Computed values

Task: estimate the LDA result for NiO$_{2}$Pd in R$\bar{3}$m (-0.5% equibiaxial strain in (0001)).
Answer: atomic volume 10.1 Å3/atom

Task: estimate the r2SCAN result for Ti2HfSn in Cmcm.
Answer: atomic volume 19.0 Å3/atom

Task: estimate the PBEsol result for As$_{7}$BGa$_{6}$ in R3m.
Answer: atomic volume 21.4 Å3/atom

Task: estimate the rVV10 result for SW$_{2}$ in P4/nmm.
Answer: atomic volume 17.1 Å3/atom

Task: estimate the PET-OMat-S (machine-learned potential) result for ScRhS in F-43m.
Answer: atomic volume 17.5 Å3/atom

Task: estimate the LDA result for AgAlSe$_{2}$ in P$\bar{4}$m2 (+2.4% equibiaxial strain in (001)).
Answer: atomic volume 24.2 Å3/atom
When unstrained AgAlSe2 (I-42d) is measured, the volume is 23.83 Å³/atom (diffraction).

Q: What does SevenNet-0 (machine-learned potential) give for MoNbTa in Imma?
A: The atomic volume is 18.2 Å3/atom.

Q: What does SCAN give for lithium niobate-type MgO$_{3}$Ti (-1.5% [0001] uniaxial strain)?
A: The atomic volume is 10.0 Å3/atom.
Experiment gives unstrained MgO3Ti (R-3) a volume of 10.26 Å³/atom (diffraction).

Task: estimate the HSE06 result for YTi2N3 in I4/mmm.
Answer: atomic volume 11.1 Å3/atom

Q: What does PET-MAD-S 1.6 (machine-learned potential) give for GeMo$_{2}$Si$_{7}$W$_{2}$ in I4mm (at 4.5 GPa)?
A: The atomic volume is 13.2 Å3/atom.

Task: estimate the PET-OMAD-S (machine-learned potential) result for C$_{3}$PtSi$_{3}$Sn in Pm.
Answer: atomic volume 13.5 Å3/atom

Task: estimate the PBEsol result for Cu$_{2}$MgSe$_{4}$Sn in I$\bar{4}$.
Answer: atomic volume 23.6 Å3/atom

Task: estimate the HSE06 result for CCr$_{2}$Ga$_{2}$Y in P4/mmm.
Answer: atomic volume 15.1 Å3/atom

Task: estimate the PET-OMat-S (machine-learned potential) result for Si$_{3}$Ti$_{2}$V in Amm2 (-0.8% equibiaxial strain in (100)).
Answer: atomic volume 14.0 Å3/atom

Q: What does PBEsol give for NbP$_{2}$Ta in Pmm2 (-1.5% equibiaxial strain in (010))?
A: The atomic volume is 15.2 Å3/atom.

Q: What does SOGGA give for MoNbP₃V in R3 (under biaxial strain of +0.8% in the (0001) plane)?
A: The atomic volume is 14.2 Å3/atom.